First-principles data

Formula & Space group & System & Method & Remark & Result & measured \\
\hline
IrWO$_{4}$ & I4$_{1}$md & uniaxially strained by -0.8% along [100] & CHGNet 0.3.0 (machine-learned potential) & - & mean atomic volume 12 Å^3/atom & - \\
MnCo$_{4}$Al$_{2}$Cd & Pmmm & in the MnCo$_{4}$Al$_{2}$In lattice & r2SCAN+rVV10 & - & electronic density of states near the Fermi level (within about 0.2 eV) 0.535 states/eV per atom; spin polarization near the Fermi level 3.90 %; maximum local spin moment 3.138 μ_B & - \\
B2 TiAu & - & pressurized to 5 GPa & MS0 & - & net spin moment 0.5 μ_B/atom & - \\
CoPtNi$_{2}$Si$_{4}$ & I4mm & ordered, space group I4mm, 20% unlike pairs & optB86b-vdW & doubtful: it includes the strain energy of another functional's geometry & total energy with respect to the I4mm configuration with 100% unlike-atom pairs 2.799 meV per atom & - \\
β-indium monoselenide & - & -1% biaxial strain parallel to (0001) & SevenNet-l3i5+D3(BJ) (machine-learned potential) & - & mean atomic volume 29 Å^3/atom & - \\
C$_{2}$Cl$_{16}$Si$_{6}$ & P$\bar{1}$ & pressurized to 3 GPa & r2SCAN+D3(BJ) & - & mean atomic volume 21 Å^3/atom & - \\
N$_{3}$Cl (chlorine azide) & Cmc2$_{1}$ & pressurized to 1 GPa & r2SCAN meta-GGA & - & calculated energy gap 2.6 eV & - \\
Cu$_{3}$Al$_{2}$GaSe$_{6}$ & C2 & - & HSE06+D3 & - & calculated energy gap 1.6 eV & - \\
monoclinic strontium aluminate & - & - & r2SCAN meta-GGA & - & mean atomic volume 14 Å^3/atom & volume 13.71 Å³/atom (diffraction) \\
BaSn$_{2}$Te$_{3}$ & P$\bar{3}$m1 & uniaxially strained by +2.4% along [0001] & r2SCAN meta-GGA & - & mean atomic volume 36 Å^3/atom & - \\
TlCu$_{2}$InCl$_{6}$ & R$\bar{3}$ & uniaxially strained by -1.5% along [11$\bar{2}$0] & r2SCAN meta-GGA & - & mean atomic volume 28 Å^3/atom & - \\
ordered Ge$_{0.75}$Sn$_{0.25}$ & Fm$\bar{3}$m & - & r2SCAN-L & - & electronic density of states near the Fermi level (within about 0.2 eV) 0.615 states/eV per atom & - \\
In4GaP5 & I-4 & - & AM05 & - & harmonic mean of the directional hole effective masses 0.139 m_0 & - \\
InB$_{6}$Sb$_{7}$ & R3 & - & revTPSS & doubtful: it includes the strain energy of another functional's geometry & heat of formation 0.4 eV per atom & - \\
Y$_{2}$S$_{3}$ (yttrium(III) sulfide) & Fddd & in the Sc$_{2}$S$_{3}$ lattice & mBEEF & - & optical absorption threshold at 10 per micron 2.661 eV; power reflection coefficient at 589 nm 23.06 %; refractive index at 589 nm 2.848; Im(ñ) at 589 nm 0.001; refractive index at 193 nm 2.453; Im(ñ) at 193 nm 1.367 & unstrained Y2S3 (P21/m): refractive index 2.61 (at 589 nm) \\
Mg$_{4}$IrPtAl$_{2}$ & P$\bar{6}$m2 & -2% biaxial strain parallel to (0001) & r2SCAN meta-GGA & - & mean atomic volume 17 Å^3/atom & - \\
Sc$_{8}$Ge$_{4}$N & R$\bar{3}$m & pressurized to 5 GPa & DFT (PBEsol) & - & mean atomic volume 18 Å^3/atom & - \\
Cs2LiFeC6N6 & Fm-3m & - & MACE-MPA-0 (machine-learned potential) & - & heat of formation -0.2 eV per atom & - \\
chalcopyrite CuBS$_{2}$ & - & +1.6% biaxial strain parallel to (100) & DD-r2SCANH & - & calculated lowest direct bandgap 2.831 eV & CuBS2 (I-42d): optical gap 3.61 eV (at an unstated temperature, by diffuse reflectance, on a powder) \\
RuCrSb$_{2}$ & Pmc2$_{1}$ & parallel spin alignment & r2SCAN meta-GGA & - & calculated energy gap 0.0 eV & - \\
CaPt$_{2}$Au$_{4}$ & I4/mmm & - & DFT (PBEsol) & - & mean atomic volume 18 Å^3/atom & - \\
PdCu4 & P42/m & - & HSE06 hybrid DFT & - & calculated energy gap 0.0 eV & - \\
FeB-type manganese monoboride & - & parallel spin alignment & SOGGA & - & net spin moment 0.9 μ_B/atom & MnB (Pnma): saturation moment per atom 0.9182 μB (powder, magnetometry) \\
Nb$_{2}$C (diniobium carbide) & P$\bar{3}$m1 & +2.25% biaxial strain parallel to (10$\bar{1}$0) & TM & - & electronic density of states near the Fermi level (within about 0.2 eV) 0.407 states/eV per atom; average band velocity magnitude at E$_{F}$ 3.871 10⁵ m/s; energy relative to the unstrained structure 14.24 meV per atom; mean in-plane normal stress in the tension-positive convention 7.651 GPa & - \\
HfZr$_{2}$STe$_{5}$ & Cm & -1% biaxial strain parallel to (001) & rev-vdW-DF2 & - & mean atomic volume 29 Å^3/atom & - \\
ScMnGe & P4/nmm & - & r2SCAN+rVV10 & - & electronic density of states near the Fermi level (within about 0.2 eV) 0.490 states/eV per atom; spin polarization near the Fermi level -51.81 %; maximum local spin moment 3.888 μ_B & - \\
CrFe2Ni5 & I4/mmm & - & r2SCAN meta-GGA & doubtful: it relaxed to a cell whose proportions differ from the given one's by over 8% & incompressibility 177 GPa & - \\
MoRu$_{3}$Ni$_{2}$ & Amm2 & uniaxially strained by -1% along [100] & DFT (PBEsol) & - & electronic density of states near the Fermi level (within about 0.2 eV) 1.020 states/eV per atom; energy relative to the unstrained structure 1.858 meV per atom; uniaxial stress (+ tensile, − compressive) -4.332 GPa & - \\
ZnPb2S2Se & C2 & on the lattice of ZnHg2S2Se & PET-OMAD-S (machine-learned potential) & - & incompressibility 59 GPa & - \\
TaAs (tantalum arsenide) & I4$_{1}$md & - & r2SCAN meta-GGA & - & mean atomic volume 17 Å^3/atom & - \\
ordered Mg$_{0.375}$Zn$_{0.625}$S$_{0.75}$Te$_{0.25}$ & P3m1 & - & DFT (PBEsol) & - & C13 38.44 GPa; C33 105.5 GPa; C44 17.98 GPa; Poisson's ratio ν$_{H}$ in the Hill approximation 0.331; longitudinal sound velocity v$_{l}$ (polycrystalline) 4.841 km/s; transverse elastic wave velocity in the polycrystal 2.432 km/s & - \\
In$_{4}$Hf$_{2}$WO$_{12}$ & P1 & - & DFT (PBEsol) & - & mean atomic volume 12 Å^3/atom & - \\